crystal, space group, case, method, remark, result, measured
(0001) hexagonal close-packed zinc metal surface, -, 11.6 Å film, PBE, doubtful: it includes the strain energy of another functional's geometry, surface energy σ 0.24 J m-2, "surface energy = 0.4 J/m² (single crystal, (0001) face, 298 K, approximate value, cleavage)"
(112̄0) Si₂CGe surface, No. 156, 10.3 Å film, SCAN, doubtful: it includes the strain energy of another functional's geometry, surface energy σ 0.26 J m-2, -
LiBC5, Amm2, "(010) surface, 3.8 Å film", PBEsol, -, average DOS within approximately ±0.2 eV of the Fermi level 0.167 states/eV per atom, -
HfGeZrTiO₈, No. 82, -, BLYP, -, CBM effective mass 2.76 m_e, -
MnCoB₄, No. 25, -, PET-OMat-S (machine-learned potential), -, mean atomic volume 7.7 Å³/atom, -
(101̄0) TiNbC₂ surface, No. 166, 4.5 Å film, PBE, -, surface energy σ 3.88 J m-2, -
ordered Mg₀.₂₅Cd₀.₂₅Zn₀.₅O, No. 6, -, PBEsol, doubtful, average electronic part of the relative permittivity 5.275, -
CoCrS₂Br₂, No. 25, "2D form, 1 layer", rev-vdW-DF2, doubtful, workfunction 5.82 eV, -
wakefieldite (yttrium vanadate), -, -, r2SCAN, -, mean atomic volume 13.4 Å³/atom, volume = 13.28 Å³/atom (diffraction)
Zr3Si3N8, R3, "neutral F interstitial, 28-atom cell", HSE06@PBE, doubtful, calculated widest gap in the density of states around EF 2.099 eV, -
Sn2WCrS8, Pmm2, "sheet, 1 layer", rev-vdW-DF2, -, average nearest-neighbor distance 2.292 Å; thickness t measured between outermost atomic centres 9.066 Å; cell length a 3.181 Å; lattice constant b 9.337 Å, -
(100) RuNi surface, No. 12, 12.5 Å film, PBEsol, doubtful: it includes the strain energy of another functional's geometry, surface energy σ 2.66 J m-2, -
CuGa₅Se₈, No. 111, "Cu_Ga⁰ (site 2 of 2), 28-atom cell", PBEsol, -, average outward displacement of the defect's nearest neighbors -0.047 Å; greatest distance moved by any host atom 0.076 Å, -
Ti₂GeO₆, No. 21, -, HSE06, -, calculated bandgap energy 5.30 eV, -
Al₃PAsSb, No. 156, -, PBEsol, -, K0 68 GPa, -
CoNiSi₄, No. 166, "Ge_Si (10-fold site), 1 in 16", LDA, -, average DOS within approximately ±0.4 eV of the Fermi level 0.205 states/eV per atom, -
TaWO₄, No. 187, -, rVV10, doubtful, average DOS within approximately ±0.4 eV of the Fermi level 0.344 states/eV per atom, -
ferroelectric LiTaO3, R3c, "(11-20) surface, 10.3 Å film", PBE, -, CBM depth below vacuum 3.26 eV, -
ZrV₂O₆H₂, No. 164, "2D form, 2 layers", LAK, -, ionization energy 8.11 eV, -
(112̄0) Si₃Ge₂Sn surface, No. 156, "4.0 Å film, hydrogen-capped", PET-OMat-S (machine-learned potential), -, surface energy γ relative to the bulk crystal and gas-phase H₂ 0.104 J m-2, -
BiIn₃O₆, No. 146, -, PBEsol, -, cell length a 5.653 Å; lattice parameter c 14.73 Å, -
WSSe, No. 164, "2D form, 3 layers", HSE06@PBE, -, calculated bandgap energy 1.37 eV, "WSSe (P3m1): optical gap = 1.9 eV (film, 1 layer, 0 K, photoluminescence)"
(110) copper indium ditelluride surface, No. 122, 8.7 Å film, PBE, -, calculated smallest valence-to-conduction band gap at the same k-point 0.854 eV, "CuInTe2 (chalcopyrite, I-42d): band gap = 0.97 eV (single crystal, 1.1e+17 carriers per cm³, 300 K, n-type, annealed in In, optical absorption)"
tin monocarbide, No. 186, "V_C⁰ (site 1 of 2), 32-atom cell", PBEsol, doubtful, total spin magnetic moment of the cell 0.008 Bohr magnetons, -
HfZr₂N₃, No. 71, -, PBE, -, mean atomic volume 12.0 Å³/atom, -
LaFeSi, -, "(100) film, about 8 Å thick (on the ordered crystal's own axes)", r2SCAN+rVV10, -, calculated bandgap energy 0.00 eV, -
(001) CoPt surface, No. 12, 13.3 Å film, PBEsol, -, average DOS within approximately ±0.2 eV of the Fermi level 1.179 states/eV per atom; spin polarization around the Fermi energy -68.48 %; highest spin magnetic moment among all atomic sites 1.953 Bohr magnetons, -
(001) MgHg₂ surface, No. 12, 13.5 Å film, r2SCAN, -, calculated bandgap energy 0.00 eV, "bulk MgHg2 (tI6 (MoSi2), I4/mmm): band gap = 0 eV (a metal, no gap)"
KLaFeTaO₆, No. 99, -, AM05, not the ground state, average DOS within approximately ±0.4 eV of the Fermi level 0.296 states/eV per atom; spin polarization around the Fermi energy -45.62 %; highest spin magnetic moment among all atomic sites 2.933 Bohr magnetons, -
NbMoS₄, No. 51, "2D form, 1 layer", LDA, -, average DOS within approximately ±0.2 eV of the Fermi level 0.494 states/eV per atom, -
B2CSe, R3m, -, HSE06, -, calculated widest gap in the density of states around EF 1.420 eV; calculated electronic gap between occupied and empty levels 1.420 eV, -
(110) B2 TiFe surface, -, 8.2 Å film, WC, -, workfunction 4.58 eV, -